Simulation summary

Compound, Space group, System, Functional, Remark, Result, measured
wurtzite gallium nitride, -, "-1.5% strain along the [0001] axis, no transverse cell relaxation", DFT-PBE, -, computed E_g (direct) 2.065 eV, "unstrained GaN (wurtzite, P63mc): band gap 3.42 eV"
Hf5Zr3N8, Cm, -, AM05, doubtful: it includes the strain energy of another functional's geometry, ΔE_f -2.05 eV/atom, -
antimony trisulfide, -, "2D sheet, uniaxial strain of -2% in the sheet plane, transverse to the shortest primitive vector", DFT-PBEsol, "doubtful: the k-points may have missed a band edge, or a crossing of bands", direction-averaged hole mass m_h (harmonic mean) 0.874 m_e, -
PbSi5Ge6, "P3m1, #156", -, DFT-PBEsol, -, volume 23.4 A^3/atom, -
Ti5Nb, "Pmmm, #47", "(010) biaxial strain, ε_∥ = +2.4%, ε_⊥ = 0", optB88-vdW, -, D(E) averaged from about 0.2 eV below to about 0.2 eV above E_F 1.931 states/eV per atom; half-trace of the in-plane stress tensor (compression negative) 5.501 GPa, -
Li2ZrWO6, "R3, #146", -, vdW-DF-cx, -, computed E_g (direct) 3.145 eV, -
AgAuAl, "R3m, #160", -, DFT-r2SCAN, -, D(E) averaged from about 0.2 eV below to about 0.2 eV above E_F 0.274 states/eV per atom; avg. Fermi velocity v_F 10.38 10⁵ m/s, -
SrFe2ZrO6, "R32, #155", -, HSEsol, -, computed E_g (direct) 3.647 eV; maximum site-projected spin moment 4.100 μB, -
B2NP, R3m, Pm order with 50% unlike pairs, DFT-PBE, -, lattice parameter along the a axis 2.940 angstrom; lattice parameter c 14.30 angstrom; D_calc 3.118 g/cc; average nearest-neighbor distance 1.694 angstrom, -
Ir4CoCu4Al7, "Cmm2, #35", -2.25% (100) biaxial strain, DFT-PBE, -, magnetization M 0.14 μ_B/atom, -
CuIn5S4Se4, "Cmm2, #35", -4.5% uniaxial deformation along [010], PET-OMat-S+D3(BJ) (machine-learned potential), -, volume 25.2 A^3/atom, -
LaB2, "I4/mmm, #139", keeping the LaC2 lattice, PBE+D3(BJ), -, computed band gap 0.00 eV, -
NaLiSc2Se4, "P4/mmm, #123", -, DFT-PBE, -, volume 21.1 A^3/atom, -
Hf3PtSi4, "Pm, #6", -, DFT-PBEsol, -, mean Hf-site bond distance (CN = 7) 2.746 angstrom, -
HfPtSi, F-43m, +1% uniaxial strain along [001], rev-vdW-DF2, -, volume 18.7 A^3/atom, unstrained HfPtSi (Pnma): volume 15.91 Å³/atom (diffraction)
HfW, "R-3m, #166", -, MACE-MPA-0 (machine-learned potential), -, volume 18.8 A^3/atom, -
CrMnPt2Cd2, R3m, -, DFT-PBE, not the ground state, D(E) averaged from about 0.2 eV below to about 0.2 eV above E_F 0.587 states/eV per atom; degree of spin polarisation around E_F 22.11 %; maximum site-projected spin moment 4.083 μB, -
NaO, P4/mmm, -, AM05, -, volume 10.9 A^3/atom, NaO (P-62m): volume 12.40 Å³/atom (diffraction)
LiAuB2C2, P-3m1, -, SevenNet-l3i5 (machine-learned potential), -, incompressibility 113 GPa, -
Al4HfTiO10, "Amm2, #38", +1.2% (001) biaxial strain, DFT-PBEsol, -, volume 10.8 A^3/atom, -
NaAlTe2, "Amm2, #38", -, PBE+D3(BJ), -, D_calc 4.584 g/cc; average nearest-neighbor distance 2.763 angstrom; lattice parameter along the a axis 3.881 angstrom; cell parameter along the b axis 3.846 angstrom; lattice parameter c 14.81 angstrom; mean Na-site bond distance (CN = 5) 3.105 angstrom, -
CaCuOTe, "Pmmm, #47", -, SevenNet-l3i5 (machine-learned potential), -, volume 22.5 A^3/atom, -
GeBiSb3Te7, "P3m1, #156", -, rev-vdW-DF2, -, volume 32.0 A^3/atom, -
Pb11Bi, "Pmm2, #25", -1.6% uniaxial deformation along [001], DFT-PBEsol, -, volume 29.6 A^3/atom, -
PbZnSnSe4, "I-4, #82", +1% uniaxial deformation along [001], DFT-PBEsol, -, volume 30.5 A^3/atom, -
ScAlGeO, "R-3m, #166", -, DFT-r2SCAN, -, ΔE_f -1.65 eV/atom, -
Ba3Sn2, P43212, -, SevenNet-l3i5 (machine-learned potential), -, volume 41.4 A^3/atom, -
ordered Ga0.125Al0.875N, "P4/mmm, #123", -, PET-OMat-S (machine-learned potential), -, ΔE_f -1.12 eV/atom, -
half-Heusler ScNiBi, F-43m, -, CHGNet 0.3.0 (machine-learned potential), -, incompressibility 90 GPa, -
LaLuSc2O6, "P-3m1, #164", -, DFT-r2SCAN, -, D_calc 5.869 g/cc; average nearest-neighbor distance 2.114 angstrom; lattice parameter along the a axis 3.640 angstrom; lattice parameter c 12.32 angstrom; mean Lu-site bond distance (CN = 6) 2.297 angstrom, -
Cd3RhCrO6, R-3c, -, PBE+U, -, volume 13.6 A^3/atom, -
CoPtCu2, "Cmmm, #65", -, DFT-PBE, -, volume 12.9 A^3/atom, -